KSn2AsF2 (P-6m2) (at 2 GPa) was studied in PBEsol, where its lattice constant a equals 3.784 Å, its lattice constant c equals 10.07 Å, its density equals 5.175 g/cm³, its mean distance to the nearest neighbour equals 2.740 Å and its mean distance from the Sn site to its 6 nearest neighbours equals 2.781 Å.
rutile TiO2 (P42/mnm) (-0.75% biaxial strain in the (001) plane) was studied in PBEsol, where its lattice constant a equals 4.564 Å, its lattice constant c equals 2.962 Å, its density equals 4.300 g/cm³, its mean distance to the nearest neighbour equals 1.947 Å, its shortest distance from O to its first shell of neighbours equals 1.947 Å and its longest distance from O to its first shell of neighbours equals 1.963 Å. Experimentally, unstrained TiO2 (rutile, P42/mnm) has a = 4.587, c = 2.954 Å (low temperature) and a density of 4.26 g/cm³ (white pigment).
ordered MoS₀.₂₅Se₁.₇₅ (Pm, No. 6) (+1.5% biaxial strain in the (001) plane) was studied in rev-vdW-DF2, where its lattice constant a equals 5.773 Å, its lattice constant b equals 3.334 Å, its lattice constant c equals 12.87 Å, its density equals 6.495 g/cm³, its mean distance to the nearest neighbour equals 2.517 Å and its shortest distance from Se to its first shell of neighbours equals 2.544 Å.
Within PBE+U, Ni₄Cr₂Na₅O₁₂ (P1̄, No. 2) is found to have a lattice constant a of 5.987 Å, a lattice constant b of 7.035 Å and a lattice constant c of 7.049 Å.
Within PBE, NiScTmSi₂ (C2/m, No. 12) is found to have a lattice constant a of 10.02 Å, a lattice constant b of 4.040 Å, a lattice constant c of 9.608 Å and a β of the conventional cell of 117.7 °.
Within r²SCAN+rVV10, ordered GeS₀.₅Se₀.₅ (Pm, No. 6) is found to have a lattice constant a of 4.489 Å, a lattice constant b of 7.414 Å, a lattice constant c of 10.81 Å, a density of 4.730 g/cm³, a mean distance to the nearest neighbour of 2.465 Å and a β of the conventional cell of 90.21 °.
Within PBE, GaLuO₃ (P6₃/mmc, No. 194) is found to have a lattice constant a of 3.481 Å, a lattice constant c of 11.80 Å, a density of 7.849 g/cm³, a mean distance to the nearest neighbour of 2.011 Å, a shortest distance from O to its first shell of neighbours of 1.931 Å and a longest distance from O to its first shell of neighbours of 2.010 Å. In the lab, GaLuO3 (phase not stated) shows a density of 8.8 g/cm³.
Zr₂AlAuO₆ (Pmm2, No. 25) (at 5 GPa) was studied in PBEsol, where its lattice constant a equals 3.533 Å, its lattice constant b equals 8.919 Å, its lattice constant c equals 4.028 Å, its density equals 6.573 g/cm³, its mean distance to the nearest neighbour equals 1.970 Å and its mean distance from the Zr site to its 5 nearest neighbours equals 2.022 Å.
Within PBE, R-Nb₂O₅ (-2% biaxial strain in the (001) plane) (remark: doubtful: the pseudopotential, basis or grid may have caused an error) is found to have a lattice constant a of 12.64 Å, a lattice constant b of 3.758 Å, a lattice constant c of 4.112 Å, a density of 4.519 g/cm³, a mean distance to the nearest neighbour of 1.830 Å and a shortest distance from Nb to its first shell of neighbours of 1.746 Å. In the lab, unstrained Nb2O5 (phase not stated) shows a density of 4.55 g/cm³.
NiSbP (P2₁3, No. 198) was studied in PBE, where its lattice constant a equals 5.879 Å.
Within r2SCAN, hexagonal InNi₂ (at 1.5 GPa) is found to have a lattice constant a of 4.256 Å, a lattice constant c of 5.171 Å, a density of 9.507 g/cm³, a mean distance to the nearest neighbour of 2.500 Å, a shortest distance from Ni to its first shell of neighbours of 2.457 Å and a longest distance from Ni to its first shell of neighbours of 2.776 Å. In experiments on InNi2 (β, InNi2 type, P63/mmc) at ambient pressure, a = 4.179, c = 5.131 Å.
orthorhombic MgSiN2 (Pna21) (-0.8% biaxial strain in the (001) plane) was studied in PBE, where its lattice constant a equals 5.266 Å, its lattice constant b equals 6.443 Å, its lattice constant c equals 5.050 Å, its density equals 3.117 g/cm³, its mean distance to the nearest neighbour equals 1.830 Å and its shortest distance from Mg to its first shell of neighbours equals 2.073 Å. Experimentally, MgSiN2 (Pna21) has a = 5.272, b = 6.473, c = 4.986 Å (300 K, time-of-flight neutron powder diffraction, on the paper's own axes). Experimentally, unstrained MgSiN2 (Pna21) has a density of 3.12 g/cm³ (X-ray density, X-ray powder diffraction).
Li₅NCl₂ (R3̄m, No. 166) (+0.75% uniaxial strain along [1-100]) was studied in r2SCAN, where its lattice constant a equals 3.641 Å, its lattice constant c equals 28.53 Å, its density equals 1.827 g/cm³, its mean distance to the nearest neighbour equals 2.186 Å, its shortest distance from Cl to its first shell of neighbours equals 2.507 Å and its longest distance from Cl to its first shell of neighbours equals 2.575 Å.
Within PBEsol, PbPSe₃ (P2₁/c, No. 14) is found to have a lattice constant a of 6.941 Å, a lattice constant b of 7.609 Å, a lattice constant c of 11.67 Å, a density of 6.222 g/cm³, a mean distance to the nearest neighbour of 2.380 Å and a β of the conventional cell of 124.6 °. When it is measured, a = 6.91, b = 7.66, c = 11.819 Å (on the paper's own axes) and the density is 6.14 g/cm³.
Within r²SCAN+D3(BJ), WTaS₄ (P6̄m2, No. 187) (+3% biaxial strain in the (0001) plane) is found to have a lattice constant a of 3.343 Å, a lattice constant c of 12.19 Å, a density of 6.942 g/cm³, a mean distance to the nearest neighbour of 2.459 Å, a shortest distance from S to its first shell of neighbours of 2.446 Å and a longest distance from S to its first shell of neighbours of 2.472 Å.
Ga₂AlIn₃P₃As₃ (P31m, No. 157) (+0.5% biaxial strain in the (0001) plane) was studied in PBE, where its lattice constant a equals 7.162 Å, its lattice constant c equals 13.62 Å, its density equals 4.546 g/cm³, its mean distance to the nearest neighbour equals 2.510 Å, its shortest distance from P to its first shell of neighbours equals 2.481 Å and its longest distance from P to its first shell of neighbours equals 2.587 Å.
Within PBE, a free-standing 2D crystal of ordered Hf₀.₅Zr₀.₅SeTe is found to have a lattice constant a of 3.877 Å, a lattice constant b of 6.715 Å, a mean distance to the nearest neighbour of 2.753 Å and a height between the outermost atoms of 3.363 Å.
NbCaO₃ (Pm3̄m, No. 221) (at 20 GPa) was studied in r2SCAN, where its lattice constant a equals 3.884 Å, its density equals 5.129 g/cm³, its mean distance to the nearest neighbour equals 2.103 Å and its mean distance from the Ca site to its 12 nearest neighbours equals 2.746 Å.
WTaZrSi₆ (P2, No. 3) (+0.75% uniaxial strain along [010]) was studied in PBEsol, where its lattice constant a equals 4.760 Å, its lattice constant b equals 6.632 Å, its lattice constant c equals 4.777 Å, its density equals 7.893 g/cm³, its mean distance to the nearest neighbour equals 2.569 Å and its shortest distance from W to its first shell of neighbours equals 2.576 Å.
Ga₂InSc₃N₆ (Cm, No. 8) was studied in PBEsol, where its lattice constant a equals 16.12 Å, its lattice constant b equals 3.150 Å, its lattice constant c equals 5.418 Å, its density equals 6.065 g/cm³, its mean distance to the nearest neighbour equals 2.171 Å and its β of the conventional cell equals 109.6 °.
ordered Ta₀.₂₅Nb₀.₇₅C (P6̄m2, No. 187) (+1.6% biaxial strain in the (0001) plane) was studied in PBE, where its lattice constant a equals 3.765 Å, its lattice constant c equals 8.828 Å, its density equals 7.777 g/cm³, its mean distance to the nearest neighbour equals 2.174 Å, its shortest distance from Ta to its first shell of neighbours equals 2.174 Å and its longest distance from Ta to its first shell of neighbours equals 2.199 Å.
Within PBEsol, GaAlN2 (Pmc21) (-3% uniaxial strain along [010]) is found to have a lattice constant a of 3.182 Å, a lattice constant b of 5.278 Å, a lattice constant c of 5.122 Å, a density of 4.815 g/cm³, a mean distance to the nearest neighbour of 1.891 Å and a shortest distance from Ga to its first shell of neighbours of 1.930 Å.
Within PBEsol, Al₆Ni₄HfBa (P6/mmm, No. 191) is found to have a lattice constant a of 5.271 Å, a lattice constant c of 7.932 Å, a density of 6.199 g/cm³, a mean distance to the nearest neighbour of 2.565 Å, a shortest distance from Al to its first shell of neighbours of 2.449 Å and a longest distance from Al to its first shell of neighbours of 2.636 Å.
Within PBE, SrAl2HfO6 (Imm2) (-3% uniaxial strain along [100]) is found to have a lattice constant a of 5.223 Å, a lattice constant b of 7.598 Å, a lattice constant c of 5.287 Å, a density of 6.586 g/cm³, a mean distance to the nearest neighbour of 1.970 Å and a shortest distance from Sr to its first shell of neighbours of 2.315 Å.
Within PBE, HAlO2 (Pmn21) (at 10 GPa) is found to have a lattice constant a of 2.820 Å, a lattice constant b of 4.165 Å, a lattice constant c of 4.672 Å, a density of 3.631 g/cm³, a mean distance to the nearest neighbour of 1.352 Å and a change in volume of -5.461 %. When HAlO2 (Pmn21) is measured, a = 2.832, b = 4.224, c = 4.713 Å (diffraction, on the paper's own axes). When HAlO2 (δ, Pmn21) at ambient pressure is measured, the density is 3.533 g/cm³.
Within PBE, W3MoO12 (P4) (-1% biaxial strain in the (001) plane) is found to have a lattice constant a of 5.238 Å, a density of 6.223 g/cm³, a mean distance to the nearest neighbour of 1.820 Å, a longest distance from W to its first shell of neighbours of 1.907 Å and a strain normal to the (001) plane of 0.508 %.
TiSiC₂ (P3m1, No. 156) (+0.8% biaxial strain in the (11-20) plane) was studied in PBEsol, where its lattice constant a equals 3.261 Å, its lattice constant c equals 5.093 Å, its density equals 3.564 g/cm³, its mean distance to the nearest neighbour equals 1.920 Å, its shortest distance from C to its first shell of neighbours equals 1.888 Å and its longest distance from C to its first shell of neighbours equals 2.118 Å.
NbAlPbLaO₆ (F4̄3m, No. 216) was studied in PBE, where its lattice constant a equals 7.900 Å, its density equals 7.571 g/cm³, its mean distance to the nearest neighbour equals 2.104 Å, its shortest distance from La to its first shell of neighbours equals 2.794 Å and its longest distance from La to its first shell of neighbours equals 2.794 Å.
Within PBEsol, SnTiCaSrO₆ (Pmmm, No. 47) is found to have a lattice constant a of 3.966 Å, a lattice constant b of 5.581 Å, a lattice constant c of 5.595 Å, a density of 5.233 g/cm³, a mean distance to the nearest neighbour of 2.118 Å and a shortest distance from Sr to its first shell of neighbours of 2.791 Å.
Within PBEsol, Zn₃Cd₃S₅Se (Pmm2, No. 25) is found to have a lattice constant a of 3.680 Å, a lattice constant b of 5.313 Å, a lattice constant c of 11.18 Å, a density of 5.867 g/cm³, a mean distance to the nearest neighbour of 2.551 Å and a shortest distance from Se to its first shell of neighbours of 2.657 Å.
Within PBE+U, Cr₆BiSbO₁₂ (F4̄3m, No. 216) is found to have a lattice constant a of 9.950 Å.
ordered Ge₀.₅Si₀.₅O₂ (I4̄, No. 82) was studied in PBEsol, where its lattice constant a equals 4.992 Å, its lattice constant c equals 7.449 Å, its density equals 2.947 g/cm³, its mean distance to the nearest neighbour equals 1.649 Å, its shortest distance from Si to its first shell of neighbours equals 1.631 Å and its longest distance from Si to its first shell of neighbours equals 1.631 Å.